Simulation summary

At the GGA-PBEsol level, Hf4P (Pm-3m) shows a mean density of states in a window of roughly ±0.2 eV centred on EF of 1.039 states/eV per atom, a Hill shear modulus of 60.19 GPa, a Young's modulus (Voigt–Reuss–Hill average) of 155.4 GPa, a c11 of 276.0 GPa, a c12 of 47.89 GPa and a c44 of 38.08 GPa. According to GGA-PBEsol, Hf3TiSe8 (C2/m) has a bulk elastic modulus of 60 GPa. At the vdW-DF3-opt1 level, CdSn4S5 (I4) (remark: doubtful: the gap is so narrow that the bands may be inverted) shows an electron effective mass m* of 0.22 m_e. At the vdW-DF3-opt1 level, CaAlGa3 (I-4m2) (remark: doubtful: it includes the strain energy of another functional's geometry) shows an E_form of -0.4 eV/atom. According to HSE06, KLa2NbO6 (C2/m) has a theoretical smallest direct gap of 5.319 eV. According to PET-OMat-S (machine-learned potential), Ti2N2Se (P-3m1) has an E_form of -1.3 eV/atom. At the mBEEF level, GaAlO2 (R-3m) (+2.4% uniaxial strain along [1-100]) shows a theoretical electronic band gap of 0.0 eV. At the r²SCAN level, Zr2TiMo3N6 (P312) shows an E_form of -1.0 eV/atom. According to GGA-PBEsol, Ba5P4 (Cmce) (+1.5% biaxial strain in the (001) plane) has a V/N of 32 Å3/atom. Measurements on unstrained Ba5P4 (Pnma) find a volume of 32.10 Å³/atom (diffraction). At the GGA-PBEsol level, Ca2La2Ir (P4/mmm) shows a c33 of 65.33 GPa, a c44 of 14.49 GPa, an isotropically averaged Drude plasma energy of 2.727 eV, a ħω_p,ab of 2.810 eV, an intraband plasma frequency ωp (E ∥ c) of 2.552 eV and a product of resistivity and electron mean free path, averaged over directions of 25.55 10⁻¹⁶ Ω m². At the r²SCAN level, tetragonal zircon BiVO4 (I41/amd) shows a ρ of 6.240 g cm⁻³, a mean nearest-neighbor separation of 1.830 angstrom, a unit-cell edge length a of 7.309 angstrom, a unit-cell parameter c of 6.454 angstrom and an average distance d_avg from Bi to the 8 nearest atoms of 2.449 angstrom. As measured, it has a density of 6.25 g/cm³ (dreyerite, X-ray) and a = 7.303, c = 6.584 Å (diffraction). According to HSE06, ZrHfS3Se (P3m1) has a theoretical electronic band gap of 1.3 eV. At the GGA-PBEsol level, GaB4As3PSb (P1) (-0.8% uniaxial strain along [100]) shows a V/N of 15 Å3/atom. According to HSE06+D3(BJ), Hf2Se2TeS (Pm) has a theoretical electronic band gap of 0.4 eV. At the optB88-vdW level, SrCaGe2Se4 (P2/m) (-1.2% biaxial strain in the (001) plane) shows a strain energy Es of 1.963 meV atom⁻¹ and a mean in-plane stress σ∥ (positive = tensile) of -1.005 GPa. At the PBEsol+SOC level, ZrCo2As2 (I4/mmm) (on the lattice of ZrCo2P2) shows a mean density of states in a window of roughly ±0.2 eV centred on EF of 0.509 states/eV per atom, a largest local spin magnetic moment μ_spin of 0.481 Bohr magnetons and a magnitude of the largest atomic orbital magnetic moment of 0.024 Bohr magnetons. At the LDA level, TlInMo2O8 (P-3m1) shows a θD^el of 196.3 K. At the r²SCAN level, LaSnSbS6 (P312) shows a ρ of 4.135 g cm⁻³, a mean nearest-neighbor separation of 2.559 angstrom, a unit-cell edge length a of 6.462 angstrom, a unit-cell parameter c of 6.349 angstrom and a mean S-site bond distance (CN = 2) of 2.526 angstrom. At the HSE03 level, Rb2CrF5 (P4/mmm) (+1.5% biaxial strain in the (001) plane) shows a magnetization M of 0.0 μB/atom. At the r2SCAN+D3(BJ)-ATM level, Hf2S3Se (Pm) (-0.75% biaxial strain in the (100) plane) shows a strain energy Es of 1.393 meV atom⁻¹ and a mean in-plane stress σ∥ (positive = tensile) of -1.289 GPa. According to GGA-PBEsol, Ba2Mg2P2O (P6_3/mmc) has a V/N of 23 Å3/atom. According to AM05, MgTl2SiTe4 (I-42m) (-3% uniaxial strain along [100]) has a theoretical electronic band gap of 0.6 eV. According to GGA-PBEsol, NaCd2InSe3S (Cm) (remark: doubtful) has a direction-averaged optical dielectric constant of 6.339 and a direction-averaged n(0) of 2.518. At the WC level, SrCuAg (P-6m2) shows a mean density of states in a window of roughly ±0.2 eV centred on EF of 0.406 states/eV per atom. At the GGA-PBEsol level, A-type Y2O3 (P-3m1) (+2.4% biaxial strain in the (0001) plane) shows a strain energy Es of 12.97 meV atom⁻¹ and a mean in-plane stress σ∥ (positive = tensile) of 6.405 GPa. According to GGA-PBEsol, WNbFe (Imma) has a mean density of states in a window of roughly ±0.2 eV centred on EF of 1.239 states/eV per atom, a DOS spin polarization near EF of -7.82 %, a Hill shear modulus of 67.22 GPa, a Young's modulus (Voigt–Reuss–Hill average) of 183.2 GPa, a largest local spin magnetic moment μ_spin of 0.906 Bohr magnetons and an isotropic Poisson ratio (VRH) of 0.363. At the HSE06 level, Ba4N2FI (R-3m) (on the lattice of Ba4N2FBr) shows a theoretical electronic band gap of 1.8 eV. According to vdW-DF3-opt1, cubic TiAl3 has a frequency of the lowest Γ-point optical mode (negative values denote imaginary frequencies) of 255.8 1/cm. At the HISS level, Y2AlSi2 (Immm) (+1% biaxial strain in the (001) plane) shows a mean density of states in a window of roughly ±0.2 eV centred on EF of 0.360 states/eV per atom, a strain energy Es of 2.354 meV atom⁻¹ and a mean in-plane stress σ∥ (positive = tensile) of 1.769 GPa. At the GGA-PBEsol level, Sc2RuCo (Fm-3m) shows a V/N of 15 Å3/atom. According to MACE-MPA-0 (machine-learned potential), Ba2AlNbO6 (P4/mmm) has a V/N of 13 Å3/atom. According to PET-MAD-S 1.6 (machine-learned potential), CaWO4 (I41/a) (remark: without LO-TO splitting) has a maximum zone-center phonon frequency (no LO-TO splitting) of 934 1/cm. Measurements on it find a highest zone-centre phonon of 912 cm⁻¹ (scheelite, single crystal, Raman, Ag mode).